First-principles data

| compound | space group | system | method | result | measured |
|---|---|---|---|---|---|
| Zr2N | P42/mnm | - | r²SCAN+rVV10 | density of states within about 0.4 eV of the Fermi level 0.447 states/eV per atom | - |
| Pd1 Rh1 | Pmmm | 3/3 superlattice | DFT (PBE) | density of states within about 0.4 eV of the Fermi level 1.642 states/eV per atom; Drude plasma energy (mean over directions) 5.661 eV; resistivity times mean free path, ρλ (mean over directions) 5.723 10⁻¹⁶ Ω m² | - |
| WO3 | P4/nmm | - | DFT (PBEsol) | volume 13.9 Å³ per atom | volume = 13.83 Å³/atom (diffraction) |
| hexagonal close-packed Pt | - | - | DFT (PBE) | density of states within about 0.4 eV of the Fermi level 1.639 states/eV per atom | - |